L10 FePt (space group P4/mmm) | B3LYP | total magnetic moment per atom 1.81 Bohr magnetons per atom; vs experiment: net moment 1.7 μB/atom
ceria (CeO2) (space group Fm-3m) | PBE | C33 332 GPa | C44 48.6 GPa | C66 48.6 GPa; vs experiment: C44 60 GPa (fluorite, single crystal, 298 K)
lithium nickel phosphate (space group Pnma) | vdW-DF2 (remark: without LO-TO splitting) | ω_max(Γ) 1027 cm⁻¹
rock-salt europium sulfide | rVV10 | ωTO(Γ) 207 cm⁻¹; vs experiment: zone-centre TO phonon 178.4 cm⁻¹ (cubic, IR measurement)
full-Heusler SnTiRu2 | HSE06 | E_f -0.84 eV/atom
CsCl-type cesium iodide (space group Pm-3m) | r2SCAN+rVV10 | compressional wave velocity vp 2.40 km/s | transverse sound velocity 1.41 km/s | Debye temperature 129 K; vs experiment: longitudinal speed of sound 2.225 km/s (CsCl type, 286 K, Hill average from single-crystal constants, ultrasonic pulse), transverse speed of sound 1.276 km/s (CsCl type, 286 K, Hill average of single-crystal elastic constants, ultrasonic pulse), Debye temperature 102 K
alpha-dysprosium(III) sulfide | PBE0 | mean atomic volume 21.4 Å³ per atom; vs experiment: volume 21.40 Å³/atom (diffraction)
stannite-type copper cobalt tin sulfide | PBE (remark: in its own antiferromagnetic order) | total magnetic moment per atom 0.00 Bohr magnetons per atom